{"compound": "TiSiGe", "space_group": "No. 22", "method": "r²SCAN", "E_f [eV atom⁻¹]": -0.4}
{"compound": "intermetallic NdLa", "space_group": "No. 166", "method": "MACE-MPA-0 (machine-learned potential)", "cell volume per atom [A^3/atom]": 36}
{"compound": "tin silicide (SnSi5)", "space_group": "No. 156", "system": "-1.2% equibiaxial strain in (0001)", "method": "PBEsol", "strain energy Es [meV/atom]": 3.365, "average in-plane stress (σxx + σyy)/2 (tensile > 0) [GPa]": -2.112}
{"compound": "Sc2InGaO6", "space_group": "R3", "method": "PBEsol", "conduction-band effective mass [m0]": 0.46}
{"compound": "ZrCoGe2Si2", "space_group": "No. 160", "method": "MACE-MPA-0 (machine-learned potential)", "Voigt–Reuss–Hill shear modulus [GPa]": 56.78, "E_Hill [GPa]": 146.5, "elastic tensor component C11 [GPa]": 159.3, "elastic tensor component C12 [GPa]": 80.63, "elastic tensor component C13 [GPa]": 85.31, "elastic tensor component C33 [GPa]": 245.3}
{"compound": "Gd2SiMoO8", "space_group": "No. 82", "method": "PBEsol", "cell parameter a [Å]": 5.065, "unit cell dimension c [Å]": 11.06, "mass density [g/cm3]": 6.631, "mean nearest-neighbour (NN) spacing [Å]": 1.827, "distance from oxygen to the closest atom in its first coordination shell [Å]": 1.672, "distance from oxygen to the furthest atom in its first coordination sphere [Å]": 1.780}
{"compound": "tin platinum selenide (SnPtSe4)", "system": "two-dimensional (2D) nanosheet, in the unit cell of SnPtS4", "method": "HSEsol", "calculated E_gap [eV]": 1.2}
{"compound": "polar orthorhombic hafnium(IV) oxide", "space_group": "No. 29", "system": "-1.5% equibiaxial strain in (001)", "method": "CHGNet 0.3.0 (machine-learned potential)", "cell volume per atom [A^3/atom]": 11, "experiment": "unstrained HfO2 (P21/c): volume 11.53 Å³/atom (diffraction)"}